DFT results

MACE-MPA-0 (machine-learned potential) predicts that tetragonal YCoNiAs<sub>2</sub> [No. 129] has a volume per atom of 16 Å3/atom.
GGA-PBEsol gives hexagonal manganese [No. 194] a volume per atom of 10 Å3/atom. When Mn (I-43m) is measured, the volume is 12.20 Å³/atom (diffraction).
GGA-PBEsol gives hexagonal KSrCO<sub>3</sub>F [No. 187] (biaxial ε<sub>∥</sub> = -2%, (0001) plane) a volume per atom of 15 Å3/atom. Measurements on unstrained KSrCO3F (P-6m2) find a volume of 16.07 Å³/atom (293 K, diffraction).
r2SCAN+D3(BJ) predicts that trigonal Ti<sub>2</sub>N<sub>2</sub>Te [No. 164] has a volume per atom of 14 Å3/atom.
PET-OMat-S (machine-learned potential) gives hexagonal Nb<sub>4</sub>LiAlC<sub>2</sub> [No. 187] a volume per atom of 15 Å3/atom.
rev-vdW-DF2 predicts that trigonal Sn<sub>2</sub>ZrS<sub>4</sub>Te<sub>2</sub> [No. 164] (under 4 GPa pressure) has a volume per atom of 23 Å3/atom.
GGA-PBEsol predicts that RbAuH2S2 [Pm] has a volume per atom of 21 Å3/atom.
TPSS predicts that orthorhombic InAlN<sub>2</sub> [No. 26] has a volume per atom of 13 Å3/atom.
HSE06 hybrid DFT predicts that monoclinic CsMgAlP<sub>2</sub> [No. 12] has a volume per atom of 28 Å3/atom.
r2SCAN meta-GGA predicts that trigonal Sc<sub>3</sub>As<sub>2</sub>Se [No. 164] (+0.5% uniaxial strain parallel to [11-20]) has a volume per atom of 21 Å3/atom.
MS-PBEl gives orthorhombic RbKS [No. 62] a volume per atom of 35 Å3/atom.
MACE-MPA-0 (machine-learned potential) gives palmierite-type strontium orthovanadate (biaxial ε<sub>∥</sub> = +2%, (10-10) plane) a volume per atom of 15 Å3/atom. Experimentally, unstrained Sr3V2O8 (R-3m) has a volume of 14.10 Å³/atom (diffraction).
MACE-MPA-0 (machine-learned potential) gives Nb5Se4 [I4/m] (+1% biaxial strain in the (110) plane) a volume per atom of 19 Å3/atom.
GGA-PBEsol gives orthorhombic BaSrCuP<sub>2</sub> [No. 36] (biaxial ε<sub>∥</sub> = +1%, (001) plane) a volume per atom of 26 Å3/atom.
SevenNet-0 (machine-learned potential) predicts that Au3Cu [I4/mmm] has a volume per atom of 17 Å3/atom. In experiments on Au3Cu (Pm-3m), the volume is 15.76 Å³/atom (diffraction).
PBEsol+D3 predicts that C22H14N2 [P21/c] (at 1 GPa) has a volume per atom of 8 Å3/atom. When C22H14N2 (P21/c) at ambient pressure is measured, the volume is 9.59 Å³/atom (293 K, diffraction).
HSE06 hybrid DFT predicts that rhombohedral WMoO<sub>6</sub> [No. 160] (biaxial ε<sub>∥</sub> = -0.5%, (0001) plane) has a volume per atom of 14 Å3/atom.
r2SCAN meta-GGA predicts that Ag7Zr6F31 [R-3] (+0.5% uniaxial strain along [11-20]) has a volume per atom of 12 Å3/atom. When unstrained Ag7Zr6F31 (R-3) is measured, the volume is 12.61 Å³/atom (diffraction).
GGA-PBEsol gives hexagonal VPd<sub>3</sub> [No. 194] (biaxial ε<sub>∥</sub> = +1.5%, (0001) plane) a volume per atom of 14 Å3/atom. As measured, unstrained VPd3 (I4/mmm) has a volume of 14.34 Å³/atom (diffraction).
PET-OMat-S (machine-learned potential) predicts that NbAu2 [Immm] has a volume per atom of 18 Å3/atom. Measurements on NbAu2 (P6/mmm) find a volume of 16.89 Å³/atom (diffraction).
r2SCAN+D3(BJ) predicts that triclinic C<sub>10</sub>H<sub>11</sub>NTe [No. 2] (under 4 GPa pressure) has a volume per atom of 9 Å3/atom. When C10H11NTe (P-1) at ambient pressure is measured, the volume is 11.24 Å³/atom (294 K, diffraction).
HSE06 hybrid DFT gives tetragonal Sr<sub>2</sub>IrPt<sub>3</sub>Tl<sub>4</sub> [No. 115] a volume per atom of 24 Å3/atom.
r2SCAN meta-GGA predicts that orthorhombic FeAlSi<sub>2</sub> [No. 63] (+3% uniaxial strain parallel to [001]) has a volume per atom of 13 Å3/atom.
r2SCAN meta-GGA gives orthorhombic VMn [No. 74] a volume per atom of 12 Å3/atom. When VMn (Pm-3m) is measured, the volume is 12.19 Å³/atom (diffraction).
GGA-PBEsol gives monoclinic Y<sub>2</sub>Co<sub>2</sub>CIn<sub>2</sub> [No. 12] a volume per atom of 18 Å3/atom.
GGA-PBEsol predicts that PbHgZn2Te2Se2 [P1] has a volume per atom of 29 Å3/atom.
MACE-MPA-0 (machine-learned potential) gives tetragonal BaFeMnP<sub>2</sub> [No. 119] a volume per atom of 18 Å3/atom.
PET-OMAD-S (machine-learned potential) predicts that trigonal CdHg<sub>5</sub>S<sub>5</sub>Se [No. 156] has a volume per atom of 26 Å3/atom.
GGA-PBEsol gives orthorhombic YGe<sub>3</sub> [No. 63] (under 4 GPa pressure) a volume per atom of 19 Å3/atom.
vdW-DF-cx predicts that tetragonal CdZnS<sub>2</sub> [No. 115] (biaxial ε<sub>∥</sub> = +0.8%, (110) plane) has a volume per atom of 22 Å3/atom.
SevenNet-l3i5 (machine-learned potential) gives hexagonal ZrIrAl [No. 189] a volume per atom of 18 Å3/atom.
PET-OMat-S (machine-learned potential) predicts that MoNi2Ga [P4/mmm] has a volume per atom of 13 Å3/atom.